[r2SCAN+D3(BJ)] W2S3Te (Pm): calculated band gap = 1.01 eV
[rMS-RPBEl] Ag6 Al1 Mg1 (P4/mmm): calculated band gap = 0.00 eV
[optPBE-vdW] Bi1 O6 Sc1 Sr2 (R-3): calculated band gap = 1.86 eV
[HSE06 hybrid DFT] Ca1 Pd1 Te1 (F-43m): calculated band gap = 0.79 eV
[r2SCAN meta-GGA] C1 Ga2 Mo2 (P63/mmc): calculated band gap = 0.00 eV [lab value: band gap 0 eV (metallic, no gap)]
[HSEsol] zirconia (ZrO2) (C2/m): calculated band gap = 5.61 eV [lab value: ZrO2 (phase not stated): band gap 5.8 eV (gate oxide)]
[HSEsol] cobalt diboride (CoB2) (P63/mmc), on the lattice of RuB2: calculated band gap = 0.00 eV
[HSE06 hybrid DFT] Ga1 O3 Si1 (P-31m): calculated band gap = 5.44 eV
[HSE06 hybrid DFT] Ag1 Ga1 Ge1 Se4 (I-4): calculated band gap = 2.21 eV [lab value: Ag1 Ga1 Ge1 Se4 (tetragonal): band gap 2.27 eV]
[HSE06 hybrid DFT] Cs2ScAlTe4 (C2), +1% biaxial strain in the (001) plane: calculated band gap = 2.83 eV
[DFT (PBEsol)] Li1 Ni9 Pd2 (P-3m1), on the lattice of LiPd2Cu9: calculated band gap = 0.00 eV
[HSE06 hybrid DFT] rhombohedral LaFeO3 (R-3c), at 5 GPa (remark: doubtful): calculated band gap = 1.68 eV